* γ′-Ni3Al (space group Pm-3m), +2% axial strain in the [001] direction: GGA-PBEsol N(E) within ~0.2 eV of E_F 0.910 states/eV per atom, average Fermi velocity 2.360 10⁵ m/s, spin polarization P close to the Fermi level -38.06 %, maximum atom-resolved spin moment 0.252 μB, E_strain 2.030 meV per atom, uniaxial normal stress (compression negative) 2.974 GPa; vs expt.: unstrained Ni3Al (cubic Cu3Au type (L1_2), Pm-3m): ordered moment = 0.075 μB (for Ni, magnetisation)
* monoclinic CdSnS2 (space group C2/m), ε_biax = +2.4% in the (001) plane: M06-HF computed bandgap energy 3.79 eV
* rhombohedral B6O (space group R-3m), 6 GPa: GGA-PBEsol cell volume per atom 7.1 Å³/atom; vs expt.: B6O (R-3m) at ambient pressure: volume = 7.37 Å³/atom (diffraction)
* CdZn4O5 (space group C2/m): PBEsol+D3(BJ) computed bandgap energy 0.37 eV
* rhombohedral CdZn3S3Se (space group R3m): HSE computed bandgap energy 2.34 eV
* trigonal CdBeSSe (space group P3m1): r²SCAN cell volume per atom 21.1 Å³/atom
* rhombohedral In2Ga3P2Sb3 (space group R3m): r²SCAN heat of formation -0.24 eV per atom
* tetragonal Mn2GeS4 (space group I-42m): PBEsol+DMFT computed bandgap energy 1.62 eV
* hexagonal ordered GaSe0.75S0.25 (space group P63mc): HSE06+D3(BJ) computed bandgap energy 1.79 eV
* cubic InYScAl (space group F-43m): SevenNet-0 (machine-learned potential) lowest ω_opt(Γ) (< 0 if imaginary) 102.6 1/cm
* trigonal CsZnScF6 (space group P312): GGA-PBEsol heat of formation -3.18 eV per atom
* tetragonal Cu2ZnSiSe4 (space group I-42m): GGA-PBEsol cell volume per atom 20.8 Å³/atom
* Sr2Zn3 (space group P-3m1): vdW-DF-cx N(E) within ~0.2 eV of E_F 0.706 states/eV per atom
* tetragonal ordered HgS0.5Se0.5 (space group P-4m2): PET-MAD-S 1.6 (machine-learned potential) (remark: without LO-TO splitting) maximum zone-center phonon frequency (no LO-TO splitting) 238 1/cm
* orthorhombic Nb2VIr (space group Ama2): PET-MAD-S 1.6 (machine-learned potential) B_0 192 GPa
* BTe (space group Fmm2): r2SCAN+D3(BJ) cell volume per atom 21.0 Å³/atom